Calculated properties

TaWSe2Te2 in #156, +1% biaxial strain in the (0001) plane | rev-vdW-DF2 | volume per atom 24.1 Å³/atom
WMoS2Se2, freestanding sheet, -0.8% biaxial strain in its plane | HSE | calculated electronic band gap 2.34 eV
TiWCN in #156, -3% uniaxial strain along [0001], other dimensions held | GGA-PBEsol | magnetic moment per atom 0.00 μ_B/atom
ordered In0.5Ga0.5S, freestanding sheet, on the lattice of InGaSe2 | GGA-PBEsol (remark: doubtful) | direction-averaged hole mass mh (harmonic mean) 2.287 mₑ
SiGe in Pmma, -3% biaxial strain in the (010) plane, other dimensions held | GGA-PBEsol | lowest ω_opt(Γ) (< 0 if imaginary) 79.29 cm^-1
InAl2BP4 in #160, on the lattice of InAl2BAs4 | LDA (remark: without LO-TO splitting) | highest Γ-point phonon frequency 665 cm^-1
cubic lanthanum aluminate in #221, +0.8% biaxial strain in the (001) plane | HSE06@PBE | calculated electronic band gap 5.05 eV [lab value: unstrained LaAlO3 (perovskite): band gap 5.6 eV (d-state bandgap)]
BaPbTi2O6 in #25 | HSEsol | calculated electronic band gap 3.52 eV
iridium oxide in #136 | PET-OMat-S (machine-learned potential) | volume per atom 11.0 Å³/atom [lab value: volume 10.68 Å³/atom (diffraction)]
Cu2GaInSe4 in #82, +2.4% biaxial strain in the (001) plane | GGA-PBEsol | strain-induced change in total energy 5.586 meV atom⁻¹ | half-trace of the in-plane stress tensor (compression negative) 1.623 GPa
Pb2Rh2O5 in #123 | GGA-PBE | magnetic moment per atom 0.19 μ_B/atom
Nb4Ni3P8 in #115 | SevenNet-l3i5 (machine-learned potential) | volume per atom 13.8 Å³/atom
InGaAsSb in #25, -1.5% biaxial strain in the (010) plane | PET-OMat-S (machine-learned potential) | strain-induced change in total energy 4.143 meV atom⁻¹ | half-trace of the in-plane stress tensor (compression negative) -1.489 GPa
Ba7Fe2Al2Si9 in #42 | GGA-PBE | volume per atom 27.4 Å³/atom
Heusler LiAg2Sn | r²SCAN | C44 44.59 GPa | polycrystalline Poisson's ratio ν (Hill average) 0.369
In2AlSb2As in #156, +2.4% biaxial strain in the (0001) plane | PET-MAD-S 1.6 (machine-learned potential) (remark: without LO-TO splitting) | highest Γ-point phonon frequency 343 cm^-1
antimony trisulfide in #62 | PBE+D3(BJ) | lowest ω_opt(Γ) (< 0 if imaginary) 25.62 cm^-1
CrMnPAs in #156 | GGA-PBEsol | electronic density of states near the Fermi level (within about 0.2 eV) 0.796 states/eV per atom | average vF 2.941 10⁵ m/s | spin polarization near the Fermi level 6.02 % | maximum local spin moment 2.075 μB
ordered CdS0.875Se0.125 in #156 | Stillinger-Weber (force field) | volume per atom 25.2 Å³/atom
PtNiGeSi in #31, +3% uniaxial strain along [010] | LAK | electronic density of states near the Fermi level (within about 0.2 eV) 0.253 states/eV per atom
Sr2BiTaO6 in P4/mmm | GGA-PBE | electronic density of states near the Fermi level (within about 0.2 eV) 0.092 states/eV per atom
Ti3Zn5 in P4/mmm | GGA-PBE | volume per atom 15.0 Å³/atom
CdSnGe2O7 in #5, -2% uniaxial strain along [100] | GGA-PBEsol | calculated minimum vertical band gap 1.963 eV
ordered Ge0.25Si0.75 in #10, +2.4% biaxial strain in the (001) plane | HSE06@PBE (remark: doubtful: the step to a band edge, which was taken from another method's bands, may not hold here) | calculated minimum vertical band gap 0.465 eV
GaAl2P3 in #36, Cmc21 order with 44% unlike pairs | MS2 (remark: doubtful: it includes the strain energy of another functional's geometry) | configurational energy (Cm ordering taken as zero) 0.036 meV atom⁻¹
Sn3GeSi2N8 in #6 | HSE06@PBE | calculated electronic band gap 2.44 eV
Li3LaBi2 in P-3m1, -2% biaxial strain in the (0001) plane | GGA-PBEsol | volume per atom 23.0 Å³/atom [lab value: unstrained Li3LaBi2 (P-3m1): volume 24.06 Å³/atom (200 K, diffraction)]
MgZn2O3 in #156, -3% uniaxial strain along [1-100], other dimensions held | HSE06@PBE | calculated minimum vertical band gap 3.113 eV [lab value: MgZn2O3 (alloy, P63mc): band gap 3.99 eV (film, optical transmission)]
CdPbSSe in #160, on the lattice of MgPbSSe | GGA-PBEsol | lowest ω_opt(Γ) (< 0 if imaginary) 72.42 cm^-1
scandium tantalate in #7 | r²SCAN | d_min(Sc–first shell) 2.077 Å | distance from Sc to its farthest first-shell neighbor 2.269 Å
ZrNb3Si4 in #25 | LDA | enthalpy of formation -0.44 eV atom⁻¹
HfSe2, sheet | GGA-PBEsol | electron affinity χ 5.02 eV